First-principles data

LiBiO2 (space group P63/mmc) by r²SCAN -> volume 17 Å³/atom; vs experiment: LiBiO2 (Ibam): volume 14.51 Å³/atom (diffraction)
AuPbAs (space group P213) by WC -> volume 24 Å³/atom
YMnFeGe2 (space group I-4m2), -0.75% (001) biaxial strain by SevenNet-l3i5 (machine-learned potential) -> energy relative to the unstrained cell 0.893 meV/atom, mean in-plane stress, positive in tension -1.149 GPa
KIn3I4 (space group Cmmm) by r²SCAN -> volume 43 Å³/atom
BeMnTe2 (space group I-42d) by TASK (remark: not the ground state) -> mean electron mass 1.63 m_e
RbKCdTe (space group F-43m) by GGA-PBEsol -> hole mass (harmonic mean over directions) 0.409 m_e, shear modulus (Hill average) 9.08 GPa, Young's modulus (Hill average) 22.85 GPa, elastic constant C11 23.26 GPa, elastic constant C12 11.98 GPa
C7H8Se (space group P21), under 2 GPa pressure by DD-r2SCANH -> calculated band gap 5.2 eV
InGaAl3P5 (space group R3m), +3.6% biaxial strain in the (0001) plane by PET-MAD-S 1.6 (machine-learned potential) -> energy relative to the unstrained cell 27.72 meV/atom, mean in-plane stress, positive in tension 5.475 GPa
Be2Ag4SiGeTe8 (space group Amm2) by MS1 -> energy of formation -0.1 eV/atom
Rb2ZnGeSe4 (space group P4/nbm) by BEEF-vdW -> volume 31 Å³/atom
Hf3B2 (space group P4/mbm) by r²SCAN -> energy of formation -0.5 eV/atom
Hf2ZrNbS8 (space group P3m1), under 8 GPa pressure by rMS-RPBEl -> density of states within about 0.4 eV of the Fermi level 0.229 states/eV per atom
SrSnS3 (space group Pm-3m) by PET-MAD-S 1.6 (machine-learned potential) -> volume 25 Å³/atom
Y2HfO5 (space group Cmcm), +2.4% biaxial strain in (001), no Poisson relaxation by r²SCAN -> mean electron mass 0.53 m_e
AlB2-type niobium diboride, sheared by +6.75% between the [1-100] and [11-20] axes by SCAN -> density of states within about 0.2 eV of the Fermi level 0.326 states/eV per atom, mean Fermi velocity 8.402 10⁵ m/s
Ba5AuZn4 (space group P4/mmm) by r2SCAN+SOC -> energy of formation -0.3 eV/atom
ordered Mg0.25Cd0.75Se0.25S0.25Te0.5 (space group Cm) by evGW@r2SCAN -> calculated band gap 2.1 eV
MgZn2Cl6 (space group C2/m), -1.5% (001) biaxial strain by r2SCAN+rVV10 -> volume 21 Å³/atom
Li2ZnSi (space group F-43m) by GGA-PBEsol -> energy of formation -0.3 eV/atom
tetragonal silicon disulfide (space group I-42d), under 3 GPa pressure by DD-PBE0 -> calculated smallest direct gap 4.198 eV
neptunium disilicide (space group C2/c) by LDA -> energy of formation -0.1 eV/atom
Ti2Fe3Al (space group P4/mmm) by HSE -> calculated band gap 0.0 eV
RuAgCo2Al4 (space group I4/mmm) by GGA-PBEsol -> energy of formation -0.5 eV/atom
Sr2PdLi (space group P4/mmm) by OFR2 -> energy of formation -0.2 eV/atom
InAl5As3Sb3 (space group P3m1) by HSE -> mean electron mass 0.12 m_e
Mg2Pd5Ag3Au2 (space group Cm), under 5 GPa pressure by r²SCAN -> volume 16 Å³/atom
C2H6Se6 (space group P21/c) by HSE06+D3 -> calculated smallest direct gap 1.403 eV, hole mass (harmonic mean over directions) 3.571 m_e
IrSnTe4 (space group P2/m) by rVV10 -> volume 29 Å³/atom
Zn5Mn2Sb (space group I4mm) by GGA-PBEsol (remark: not the ground state) -> net moment 0.0 μB/atom
U2NBiTe2 (space group P-4m2) by r²SCAN -> volume 26 Å³/atom
C6Cl4F8N2O6 (space group P-1) by rVV10 -> bulk modulus 12 GPa
ZnAl2B6 (space group P63/mmc) by HSE -> density of states within about 0.4 eV of the Fermi level 0.091 states/eV per atom